- PdTaNbSe6 in Cm, sheet, 1 layer: GGA-PBE electronic density of states near the Fermi level (within about 0.2 eV) 0.175 states/eV per atom
- Fe, (001) film, ca. 7 Å thick: WC electronic density of states near the Fermi level (within about 0.2 eV) 1.177 states/eV per atom, near-E_F spin polarization -28.27 %, maximum site-projected spin moment 2.834 Bohr magnetons
- YNi2Si2 in I4/mmm, No. 139: GGA-PBE electronic density of states near the Fermi level (within about 0.2 eV) 0.612 states/eV per atom
- IrNiGeSi in Pmm2, (110) surface, 6.8 Å film: r2SCAN+rVV10 electronic density of states near the Fermi level (within about 0.2 eV) 0.389 states/eV per atom
- ThAgPO, (100) film, ~8 Å thick, indexed on the ordered crystal's axes, outermost Th replaced by Sn: r2SCAN+SOC electronic density of states near the Fermi level (within about 0.2 eV) 0.554 states/eV per atom
- Sr3Fe2O5 in Immm: r²SCAN electronic density of states near the Fermi level (within about 0.2 eV) 0.248 states/eV per atom, near-E_F spin polarization -43.91 %, maximum site-projected spin moment 2.901 Bohr magnetons; vs measured: ordered moment 2.76 μB (for Fe, at 1.4 K, by neutron diffraction, on a powder)
- SnBi in Cmce, No. 64, (001) slab, film 9.7 angstroms in thickness: r²SCAN electronic density of states near the Fermi level (within about 0.2 eV) 0.505 states/eV per atom
- WMo2 in Fmmm, No. 69: LDA electronic density of states near the Fermi level (within about 0.2 eV) 0.609 states/eV per atom, mean Fermi speed 7.128 10⁵ m/s
- W2MoSi6, (100) film, ~12 Å thick ({112} of the parent tetragonal lattice), outermost Si replaced by Ge: RPBE electronic density of states near the Fermi level (within about 0.2 eV) 0.353 states/eV per atom
- 3R-NbS2: LDA electronic density of states near the Fermi level (within about 0.2 eV) 0.857 states/eV per atom, mean Fermi speed 2.556 10⁵ m/s
- CoFe in Cmmm: GGA-PBEsol electronic density of states near the Fermi level (within about 0.2 eV) 0.907 states/eV per atom, mean Fermi speed 3.456 10⁵ m/s, near-E_F spin polarization -64.21 %, maximum site-projected spin moment 2.520 Bohr magnetons; vs measured: CoFe (Pm-3m): ordered moment 2.8 μB (for Fe, ordered alloy, approximate, neutron diffraction and magnetization)
- VGe2Sb in R3m: LDA electronic density of states near the Fermi level (within about 0.2 eV) 0.758 states/eV per atom, mean Fermi speed 2.485 10⁵ m/s, VRH shear modulus G 29.60 GPa, Young's modulus E in the Hill approximation 78.11 GPa, elastic tensor component C11 106.5 GPa, elastic tensor component C12 51.61 GPa
- ordered W0.5Mo0.5Si2 in C2/m, No. 12, (100) slab, film 3.9 angstroms in thickness: WC electronic density of states near the Fermi level (within about 0.2 eV) 1.130 states/eV per atom
- TiGeSi in C2/c, No. 15, (001) slab, film 10.8 angstroms in thickness: revPBE electronic density of states near the Fermi level (within about 0.2 eV) 0.629 states/eV per atom
- Heusler Ni2MnSn in Fm-3m, No. 225: RPBE electronic density of states near the Fermi level (within about 0.2 eV) 0.611 states/eV per atom, mean Fermi speed 4.698 10⁵ m/s, near-E_F spin polarization -23.66 %, maximum site-projected spin moment 3.772 Bohr magnetons
- BaTl2 in P63/mmc, (11-20) surface, 5.2 Å film: GGA-PBEsol electronic density of states near the Fermi level (within about 0.2 eV) 1.220 states/eV per atom